Computed values

formula  symmetry  system  functional  remark  result  experimental value
Ta3In  P4/mmm  +2.4% strain along [001], no Poisson relaxation  DFT (LDA)  -  density of states within about 0.2 eV of the Fermi level 0.563 states/eV per atom; mean Fermi velocity 3.651 10⁵ m/s; energy relative to the unstrained cell 6.442 meV/atom; uniaxial stress, positive in tension 4.784 GPa  -
CsAgS  P63/mmc  -  vdW-DF3-opt2  -  electron effective mass 0.10 m_e  -
wurtzite zinc(II) sulfide  -  ε_biax = -1% in the (10-10) plane  DFT-PBEsol  -  energy relative to the unstrained cell 2.114 meV/atom; mean in-plane stress, positive in tension -1.425 GPa  -
Ag4Si  Im-3m  -  PET-MAD-S 1.6 (machine-learned potential)  -  formation energy 0.20 eV/atom  -
GaAl2As3  I-4m2  at 1 GPa  DFT-r2SCAN  -  change in volume -1.281 %  -
yellow mercury diiodide  Cmc21  at 1 GPa  PBEsol+D3(BJ)  doubtful  lowest optical phonon at the zone centre (negative if imaginary) 26.55 cm⁻¹  -
In3Al2N3Sb2  R3m  -  DFT-PBEsol  -  volume 19.0 Å³/atom  -
Pb4CdSnSe6  P-3m1  -  DFT-PBEsol  -  bulk modulus 57 GPa  -
MgHfN2  Pnma  -  DFT-PBEsol  -  volume 12.8 Å³/atom  -
NbVC  P4/nmm  -  DFT-PBEsol  -  elastic constant C33 438.4 GPa; elastic constant C44 134.9 GPa; Drude plasma energy (mean over directions) 5.076 eV; Drude plasma energy (in the basal plane) 5.484 eV; Drude plasma energy (along c) 4.139 eV; resistivity times mean free path, ρλ (mean over directions) 10.87 10⁻¹⁶ Ω m²  -
SnSeTe  P-3m1  ε_biax = -3% in the (0001) plane  rVV10  -  density of states within about 0.2 eV of the Fermi level 0.531 states/eV per atom; mean in-plane stress, positive in tension -0.128 GPa  -
GaAlP2  P21/m  -  DFT (LDA)  -  volume 20.1 Å³/atom  -
CdSnSe2  P4/mmm  -  BEEF-vdW  -  formation energy -0.46 eV/atom  -
AlB2-type ZrB2  P6/mmm  -  SCAN  -  volume 10.2 Å³/atom  volume 10.18 Å³/atom (diffraction)
TaRh3  P63/mmc  -  DFT-HSE06  -  lowest optical phonon at the zone centre (negative if imaginary) 105.7 cm⁻¹  -
NaBO2 (sodium metaborate)  Cc  -  DFT-r2SCAN  -  volume 12.9 Å³/atom  NaBO2 (R-3c): volume 11.08 Å³/atom (diffraction)